Computed values

LiSr2Ge6 in Cm by r2SCAN meta-GGA → average volume per atom 24 A^3/atom
LaFe3CoP12 in R-3 by r2SCAN meta-GGA → average volume per atom 14 A^3/atom
lanthanum nickel borocarbide in I4/mmm by r2SCAN meta-GGA → average volume per atom 12 A^3/atom
Na3AsTe3 in R3m by r2SCAN meta-GGA → average volume per atom 34 A^3/atom
K3CuW2O8 in P-1 by r2SCAN meta-GGA → average volume per atom 17 A^3/atom
rhombohedral barium cerium oxide by r2SCAN meta-GGA → average volume per atom 17 A^3/atom [lab value: volume 17.32 Å³/atom (diffraction)]
InSn5Ta2S4 in P-6m2 by r2SCAN+rVV10 → average volume per atom 23 A^3/atom
Ti2Fe3Sn in P-3m1 by r2SCAN meta-GGA → average volume per atom 14 A^3/atom